Crystal; Symmetry; System; Method; Calculated band gap [eV]; lab value
TaNi2; Cmcm; on the lattice of TaPt2; r2SCAN; 0.00; -
Al4MgSr; P6/mmm, hexagonal; uniaxially strained by -2% along [11-20]; HISS; 0.00; -
Hf3Te; Pm-3m, cubic; -; LDA; 0.00; -
C40 moly disilicide; -; -2.4% (10-10) biaxial strain; PBEsol; 0.00; -
Mg4IrPdLa2; Amm2, orthorhombic; -; r2SCAN; 0.00; -
BAl2N3; Cc, monoclinic; -1% (100) biaxial strain; PBE0-1/3; 5.59; -
BiRbK2F6; R3, rhombohedral; biaxially strained by +3% in the (11-20) plane, cell otherwise fixed; DD-RSH-CAM; 9.47; -
CdSe (cadmium(II) selenide); Fm-3m, cubic; -; HSE06; 0.35; CdSe (phase not stated): band gap 1.74 eV (bulk, direct)
orthorhombic lanthanum indium oxide; Pnma, orthorhombic; under uniaxial strain of -2.25% in the [100] direction, other dimensions fixed; PBEsol; 3.01; -
AgSrI2Br; C2, monoclinic; same cell size and shape as BaAgI2Br; r2SCAN; 3.00; -
Ti2C; P-31m; on the lattice of W2C; PBEsol; 0.00; -
ordered Hf0.5Ti0.5Se2; P2/m, monoclinic; biaxially strained by +2% in the (100) plane, cell otherwise fixed; HSE06+D3(BJ); 0.33; -
TaAu3; P4/mmm; -; HSE12s; 0.00; -
ZrHf2CN2; P3m1, trigonal; uniaxially strained by +3% along [11-20]; SCAN+rVV10; 0.00; -
CuAgCaSi2; I-4m2, tetragonal; under 4.5 GPa; PBEsol; 0.00; -
sphalerite-type cadmium(II) telluride; -; +2% (110) biaxial strain; HSE06; 1.31; unstrained CdTe (zinc blende, F-43m): band gap 1.5 eV
ZnPtNbLi; F-43m, cubic; -; GW (G0W0@r2SCAN); 0.77; -
SO3 (sulfur(VI) oxide); P2_1/c, monoclinic; +1.5% (001) biaxial strain; DD-RSH-CAM; 10.90; -
Al3N2P; I-4m2, tetragonal; -; vdW-DF-cx; 0.17; -
ZnTa2O6 (zinc tantalate); P4_2/mnm, tetragonal; uniaxially strained by -3% along [001]; DD-r2SCANH; 5.06; unstrained ZnTa2O6 (Pbcn): band gap 4.36 eV
CdS (cadmium monosulfide); R3m, rhombohedral; biaxially strained by +2.25% in the (0001) plane, cell otherwise fixed; DD-RSH-CAM; 2.51; unstrained CdS (P63mc): band gap 2.42 eV
La2Zr2O7 (lanthanum zirconium oxide); C2/m, monoclinic; same cell size and shape as Y2Zr2O7; DD-RSH-CAM; 6.89; -
In4GaP2Sb3; R3m; -1% biaxial strain in the (0001) plane; LDA; 0.00; -
magnesium metasilicate perovskite; -; -; HSE06; 7.95; MgSiO3 (enstatite, Pbca): band gap 8.8 eV (300 K, normal-incidence specular reflectance)